Ba2P2O7 (Pnma): theory against experiment

### Density
| source | value | notes |
|---|---|---|
| measured | 3.9 g/cm³ | orthorhombic, 293 K |
| r2SCAN | 4.1 g/cm³ | calculated |
| r2SCAN+rVV10 | 4.17 g/cm³ | calculated |

### Volume
| source | value | notes |
|---|---|---|
| measured | 16.36 Å³/atom | 296 K, diffraction |
| r2SCAN | 16.51 Å³/atom | calculated |
| r2SCAN+rVV10 | 16.23 Å³/atom | calculated |